Q: What does OFR2 give for MnWV₄ [F-43m, No. 216]?
A: The volume is 13.6 Å³/atom.

Q: What does r²SCAN+D3(BJ) give for Ba₃SiS₅ [I4/mcm, No. 140]?
A: The volume is 26.5 Å³/atom.
In experiments on Ba3SiS5 (Pnma), the volume is 27.44 Å³/atom (diffraction).

Q: What does r²SCAN+rVV10 give for NiO₂F₂ [P-1, No. 2] (+1.2% uniaxial strain along [010])?
A: The volume is 10.8 Å³/atom.

Q: What does DFT-r2SCAN give for inverse perovskite Ti₃InN (+1% biaxial strain in the (001) plane)?
A: The volume is 14.6 Å³/atom.